Computed values

DFT-PBEsol predicts that the (100) facet of strontium silver arsenide (SrAg2As2) (space group No. 129) (6.6 Å thick layer) has a theoretical bandgap of 0.00 eV. DFT-PBEsol predicts that the (010) facet of Pd-Au-Sn compound PdAuSn8 (space group No. 21) (17.6 Å thick layer) has a theoretical bandgap of 0.00 eV. SCAN predicts that orthorhombic zinc monoarsenide has a theoretical bandgap of 0.60 eV. When it is measured, the band gap is 0.9 eV (diffuse reflectance). HSE06@PBE gives the (010) facet of lead tin sulfide (Pb2SnS3) (space group No. 11) (8.4 Å thick layer) a theoretical bandgap of 1.92 eV. PBE0@PBE predicts that a sheet of AgSbBr4 (space group P2/m) (1 layer) has a theoretical bandgap of 3.45 eV. LDA+SOC gives a sheet of GeBi2Te4 (space group R-3m) (2 layers) (remark: doubtful: the gap is so narrow that the bands may be crossed or inverted) a theoretical bandgap of 0.06 eV. In the lab, bulk GeBi2Te4 (R-3m) shows a band gap of 0.18 eV. DFT-PBEsol gives a sheet of Ge2BiSb3Te8 (space group No. 8) (2-layer) a theoretical bandgap of 0.00 eV. hybrid DFT (HSE06) gives WZ indium arsenide (10-10) (3.8 Å thick layer) a theoretical bandgap of 1.98 eV. Experiment gives InAs (wurtzite, P63mc) a band gap of 0.48 eV (nanostructure, 10 K, polarized photocurrent spectroscopy). HSE06@PBE predicts that Li4TeSeO8 (space group No. 38) has a theoretical bandgap of 4.38 eV. r2SCAN+rVV10 predicts that rutile tin dioxide (001) (space group No. 136) (6.5 Å thick layer) has a theoretical bandgap of 1.15 eV. As measured, SnO2 (P42/mnm) has a band gap of 3.6 eV (n-type). HSE06@PBE gives indium aluminum phosphide (In2AlP3) (space group No. 9) a theoretical bandgap of 2.19 eV. r2SCAN+D3(BJ) gives lithium gallium selenide (11-20) (space group No. 160) (8.1 Å thick layer) a theoretical bandgap of 1.71 eV. In experiments on bulk LiGaSe2 (Pna21), the band gap is 3.13 eV (295 K, optical transmittance).